SnSi4C5 (P3m1); HSE06@PBE; calculated E_g 1.59 eV
Ga2CdO4 spinel; DFT (PBEsol); ε(0) 11.6
MnPd (R-3m); DFT (PBEsol) (remark: not the ground state); magnetic moment per atom 2.05 Bohr magnetons per atom
GeSb2Te4 (R-3m), -1% uniaxial strain along [1-100]; DFT-LDA (remark: doubtful); near-Fermi-level density of states (DOS, window half-width ≈ 0.2 eV) 0.325 states/eV per atom
sodium cobalt aluminum fluoride Na2CoAlF7 (Imma); PBE+U; atomic volume 12.5 Å^3/atom [measured: Na2CoAlF7 (C2/c): volume = 12.01 Å³/atom (diffraction)]
rhombohedral Sb (R-3m); PW91 (remark: doubtful); near-Fermi-level density of states (DOS, window half-width ≈ 0.2 eV) 0.083 states/eV per atom
manganese iron oxide Mn3Fe2O6 (P1); PBE+U; largest on-site spin moment 4.570 μB
Mn2PCl (P3m1), spins alternating (0001) planes; PW91; near-Fermi-level density of states (DOS, window half-width ≈ 0.2 eV) 0.736 states/eV per atom; Fermi-surface average of v_F 1.653 10⁵ m/s; spin polarization near E_F 4.09 %; largest on-site spin moment 3.395 μB
PdIn3 (Immm); DFT (PBEsol) (remark: without LO-TO splitting); top zone-centre optical mode 198 cm⁻¹
SnMg6S4Te3 (Immm), +1% biaxial strain in the (001) plane; DFT (PBEsol); calculated E_g 0.00 eV
HfSi5N8 (I-4); AM05; electron band mass 0.84 m_0
lead titanium tin oxide Pb2TiSnO6 (P4/mmm); DFT (PBE); formation energy from the elements -1.77 eV atom⁻¹
ordered Cd0.625Hg0.375Te (Cm); TASK; calculated E_g 0.88 eV
2H-Si0.5Ge0.5; vdW-DF; atomic volume 23.2 Å^3/atom
tantalum vanadium nitride TaVN2 (P-3m1); LAK; near-Fermi-level density of states (DOS, window half-width ≈ 0.2 eV) 0.402 states/eV per atom; Fermi-surface average of v_F 2.855 10⁵ m/s
Ga2NSb (P-4m2); PET-OMat-S (machine-learned potential); atomic volume 19.6 Å^3/atom
WRe3S3Se5 (Pm); DFT-LDA; near-Fermi-level density of states (DOS, window half-width ≈ 0.4 eV) 0.359 states/eV per atom
WSTe (P63mc); GW (G₀W₀@PBE); calculated E_g 0.89 eV
FeCoCu (P3m1); DFT (PBE); magnetic moment per atom 1.28 Bohr magnetons per atom
Sn2Si5C2Ge5 (R3m); optB88-vdW; near-Fermi-level density of states (DOS, window half-width ≈ 0.4 eV) 0.097 states/eV per atom
InTlBi2 (P3m1), at 3 GPa; DFT (PBEsol); lattice parameter along the a axis 4.674 Å; unit-cell parameter c 7.666 Å; crystal density 8.441 g/cm³; mean nearest-neighbour distance 2.858 Å; shortest Tl–X distance (X in the first shell) 2.877 Å; distance from Tl to its farthest first-shell neighbor 2.895 Å
AlGa3Sb2As2 (Pmm2), +3% biaxial strain in the (100) plane, other dimensions held; DFT (PBEsol); energy relative to the unstrained structure 18.59 meV/atom; average in-plane stress (σ_xx + σ_yy)/2 (tensile > 0) 3.718 GPa
zirconium tin telluride ZrSnTe4 (P-3m1); r2SCAN+D3(BJ); near-Fermi-level density of states (DOS, window half-width ≈ 0.2 eV) 0.249 states/eV per atom
SiGe3 (P3m1); B3LYP; calculated minimum direct band gap 1.236 eV
magnesium cadmium zinc oxide Mg3Cd3Zn2O8 (Pmm2), -1.5% biaxial strain in the (001) plane; LAK; calculated E_g 1.81 eV
titanium ruthenium oxide TiRuO4 (P-42_1m), +0.5% uniaxial strain along [001]; r2SCAN meta-GGA; atomic volume 10.4 Å^3/atom
palladium platinum germanide PdPtGe (Amm2), +5.4% shear strain between [010] and [001]; PW91; near-Fermi-level density of states (DOS, window half-width ≈ 0.2 eV) 0.229 states/eV per atom
Co-Ag-Cu compound CoAg2Cu5 (P3m1), -2.25% uniaxial strain along [1-100], other dimensions held; WC; near-Fermi-level density of states (DOS, window half-width ≈ 0.2 eV) 0.479 states/eV per atom; spin polarization near E_F -36.65 %; largest on-site spin moment 1.640 μB; energy relative to the unstrained structure 5.512 meV/atom; axial stress under uniaxial loading (tensile positive) -6.492 GPa
zincblende ZrC (F-43m); DFT (PBE); atomic volume 16.5 Å^3/atom [measured: ZrC (Fm-3m): volume = 12.98 Å³/atom (298 K, diffraction)]
Zn2SeTe (Cm); PBE+D3(BJ); atomic volume 25.7 Å^3/atom
MnFe2Pt3Ni6 (Pmm2); DFT (PBE); magnetic moment per atom 1.21 Bohr magnetons per atom
ZrHfGe2Se8 (C222), at 2 GPa; DFT (PBEsol); atomic volume 23.7 Å^3/atom